How well do first-principles methods describe TbPo (Fm-3m)?

### Volume
| source | value | notes |
|---|---|---|
| GGA-PBEsol | 31.71 Å³/atom | calculated |
| r²SCAN+rVV10 | 31.21 Å³/atom | calculated |
| r²SCAN | 31.73 Å³/atom | calculated |
| experiment | 30.58 Å³/atom | diffraction |

### Lattice constant a
| source | value | notes |
|---|---|---|
| GGA-PBEsol | 6.331 Å | calculated |
| experiment | 6.254 Å | NaCl type, 298 K |